{"compound": "Cu₂BaS₂", "space_group": "I4/mmm, tetragonal", "method": "r2SCAN meta-GGA", "cell parameter a [Å]": 3.888, "unit-cell edge length c [Å]": 12.64, "measured": "a = 3.91 Å"}
{"compound": "Pt₅Pd₃Se₈", "space_group": "P1, triclinic", "method": "DFT-LDA", "remark": "doubtful: it includes the strain energy of another functional's geometry", "E_f [eV atom⁻¹]": -0.29}
{"compound": "AlInP₂", "space_group": "Pmc2₁, orthorhombic", "system": "(010) facet, 13.8 Å thick layer", "method": "DFT (PBEsol)", "electron affinity (EA) [eV]": 4.00}
{"compound": "CrB-type nickel monoboride", "system": "(001) facet, 8.9 Å thick layer", "method": "DFT (PBEsol)", "electronic density of states near the Fermi level (within about 0.2 eV) [states/eV per atom]": 0.287}
{"compound": "C16 CuAl₂", "method": "DFT (PBE)", "cell parameter a [Å]": 6.063, "unit-cell edge length c [Å]": 4.893, "mass density [g/cm^3]": 4.339, "average distance from each atom to its closest neighbor [Å]": 2.542, "minimum nearest-neighbour distance [Å]": 2.447, "measured": "a = 6.063, c = 4.872 Å (CuAl2 type (tI12)), density 4.42 g/cm³ (khatyrkite, calculated from X-ray cell, natural crystal with minor Zn)"}
{"compound": "epsilon-InAu₃", "system": "(100) facet, 4.7 Å thick layer", "method": "DFT (PBE)", "remark": "doubtful: it includes the strain energy of another functional's geometry", "surface formation energy [J/m²]": 0.69}
{"compound": "2H-germanium", "system": "neutral germanium interstitial, supercell size: 48 atoms", "method": "WC", "remark": "doubtful", "total spin moment per cell [Bohr magnetons]": 0.454, "largest local spin magnetic moment μ_spin [Bohr magnetons]": 0.041}
{"compound": "hafnium oxide", "space_group": "Pbca, orthorhombic", "system": "(001) facet, 15.2 Å thick layer", "method": "r2SCAN meta-GGA", "ionization potential (IP) [eV]": 7.54}
{"compound": "Al2AsP", "space_group": "P3m1", "system": "(11-20) surface, 5.9 Å film", "method": "DFT (PBE)", "average distance from each atom to its closest neighbor [Å]": 2.378, "height difference between the highest and lowest nuclei in the film [Å]": 4.498, "minimum nearest-neighbour distance [Å]": 2.324}
{"compound": "TiBrCl", "space_group": "P4/nmm, tetragonal", "method": "DFT-LDA", "remark": "doubtful: the gap is so narrow that the bands may be inverted", "hole effective mass (harmonic mean over directions) [m_e]": 1.538}
{"compound": "hexagonal WSi2", "space_group": "P6422", "system": "(0001) surface, 8.9 Å film", "method": "DFT (PBE)", "workfunction [eV]": 4.27, "measured": "WSi2 (I4/mmm): work function 4.7 eV (approximate mid-value of reported values)"}
{"compound": "TiRh", "space_group": "R-3m", "system": "(11-20) surface, 10.2 Å film", "method": "DFT (PBE)", "remark": "doubtful: it includes the strain energy of another functional's geometry", "surface formation energy [J/m²]": 1.76}
{"compound": "NbTaLi₂O₆", "space_group": "R3̄, rhombohedral", "system": "(112̄0) facet, 5.2 Å thick layer", "method": "DFT (PBE)", "remark": "doubtful: the cells may differ in a second way, such as a distortion that only some of them made, so their differences needn't come from the stated change", "ionization potential (IP) [eV]": 6.66}
{"compound": "Rh₂BaAsP", "space_group": "I4mm, tetragonal", "system": "(100) facet, 4.0 Å thick layer", "method": "PW91", "remark": "doubtful: it includes the strain energy of another functional's geometry", "surface formation energy [J/m²]": 1.02}
{"compound": "SnLaCa", "space_group": "P6₃/mmc, hexagonal", "system": "neutral calcium monovacancy, relative to the pure elements, supercell of 36 atoms", "method": "DFT (PBE)", "formation energy [eV]": 0.82}
{"compound": "WTiGe₂Si₂", "space_group": "F222, orthorhombic", "system": "(110) facet, 6.2 Å thick layer", "method": "rev-vdW-DF2", "remark": "doubtful: it includes the strain energy of another functional's geometry", "surface formation energy [J/m²]": 2.02}
{"compound": "Pb3Sn2S2Se3", "space_group": "R-3m", "method": "DFT (PBE)", "atomic volume [A^3/atom]": 28.0}
{"compound": "hafnium titanate", "space_group": "C2/m, monoclinic", "system": "(100) facet, 12.1 Å thick layer", "method": "HSE06 hybrid DFT", "calculated lowest direct bandgap [eV]": 4.777}
{"compound": "Mg3Se2S", "space_group": "Cmc21", "method": "DFT (PBEsol)", "electron effective mass [m_e]": 0.21}
{"compound": "ReSTe", "space_group": "F4̄3m, cubic", "system": "(001) facet, 10.2 Å thick layer", "method": "BLYP", "workfunction [eV]": 4.32}
{"compound": "quartz (silica)", "space_group": "P3₂21, trigonal", "system": "(0001) facet, 7.3 Å thick layer", "method": "DFT (PBE)", "electron affinity (EA) [eV]": 4.79, "measured": "SiO2 (amorphous): electron affinity 0.9 eV (300 K, approximate)"}
{"compound": "Ba2Sr2Hf3ZrO12", "space_group": "P-1", "method": "r2SCAN meta-GGA", "mixing energy relative to BaSrHf₂O₆ and BaSrZr₂O₆ in the Cmcm structure [meV/atom]": 0.407}
{"compound": "In2GaAlP4", "space_group": "I-4", "system": "neutral In-on-Al antisite, 32-atom cell, from the pure elements", "method": "DFT (PBEsol)", "formation energy [eV]": 0.88}
{"compound": "thorium disilicide", "space_group": "I4₁/amd, tetragonal", "system": "neutral silicon monovacancy, in the thorium-rich limit, using a cell of 30 atoms", "method": "r2SCAN meta-GGA", "formation energy [eV]": -0.77}